Simulation summary

Compound  Space group  Case  Theory  Remark  Calculated smallest direct gap [eV]  observed
cesium cadmium chloride  P6<sub>3</sub>/mmc  -  DFT (PBEsol)  -  3.650  CsCdCl3 (hexagonal perovskite, P63/mmc): optical gap 5.13 eV (nanostructure, diffuse reflectance UV-vis)
Rb4Br2IClF4  Amm2  on the lattice of Cs4Br2IClF4  hybrid DFT (HSE06)  -  3.627  -
Ga<sub>2</sub>InP<sub>3</sub>  Cmc2<sub>1</sub>  ε<sub>biax</sub> = +2.4% in the (100) plane, all other strains zero  hybrid DFT (HSE06)  -  1.675  -
ordered Mg<sub>0.5</sub>Cd<sub>0.5</sub>Te  R3m  -  hybrid DFT (HSE06)  -  2.162  -
AlTlPAs  R3m  -  LC-ωPBE  -  5.531  -
HfRb<sub>2</sub>BrI<sub>5</sub>  I4mm  using the Cs<sub>2</sub>HfBrI<sub>5</sub> cell parameters  hybrid DFT (HSE06)  -  3.110  -
MgCdSTe  P3m1  +1% uniaxial strain along [0001]  optPBE-vdW  -  0.617  -
B<sub>5</sub>N<sub>2</sub>P<sub>2</sub>As  I-4m2  at p = 7.5 GPa  B3PW91  -  1.518  -
BaCdPt2O6  Amm2  -  DFT (r2SCAN)  -  1.282  -
Mo<sub>3</sub>S<sub>5</sub>Te  Cm  -  rVV10  -  0.893  -
BiCd<sub>2</sub>MgClI<sub>2</sub>  Pm  -  EV93  -  0.390  -
gamma-magnesium orthogermanate  -  ε<sub>biax</sub> = +2% in the (001) plane, all other strains zero  TASK  -  5.009  Mg2GeO4 (spinel, Fd-3m): optical gap 5.1 eV (film, spectroscopic ellipsometry)
Cs2KIrH6  Fm-3m  -  LMBJ  -  3.662  -
SnHg<sub>2</sub>CdTe<sub>4</sub>  I-4  -  DFT (r2SCAN)  -  1.162  -
GaSrNaF<sub>6</sub>  P312  -  DFT (r2SCAN)  -  7.255  -
Be3Cd3Se2Te4  P3m1  -  WC  -  0.224  -
AlGa<sub>5</sub>P<sub>3</sub>As<sub>3</sub>  P3m1  -  HISS  -  2.138  -
θ-alumina  C2/m  (001) plane strained biaxially by -2%  CAM-B3LYP  -  10.63  unstrained Al2O3 (α, R-3c): band gap 8.8 eV (300 K)
Cd<sub>3</sub>MgSeTe<sub>3</sub>  Pmm2  uniaxial strain ε = -2% along [010]  PBE0-1/3  -  2.841  -
SnPb<sub>4</sub>Te<sub>5</sub>  C2/m  -  PBE0-1/3+SOC  doubtful: differences from other cells or methods may come from unequal k-meshes, smearings or other settings  0.671  Pb0.8Sn0.2Te (alloy, Fm-3m): band gap 0.21 eV (300 K, p-type, near-surface region, from extrapolation of capacitance curve, electrolyte capacitance-voltage)
hexagonal cadmium selenide  -  (10-10) plane strained biaxially by +0.5%  r²SCAN0  -  2.449  unstrained CdSe (P63mc): band gap 1.7 eV (bulk)
MgSr<sub>5</sub>S<sub>6</sub>  C2/m  -  hybrid DFT (HSE06)  -  4.024  -
ZnCd<sub>2</sub>Mg<sub>3</sub>Se<sub>6</sub>  P3m1  -  DFT (PBEsol)  -  1.070  -
Na<sub>4</sub>H<sub>4</sub>TeS<sub>3</sub>  Cm  -  MS1  -  1.430  -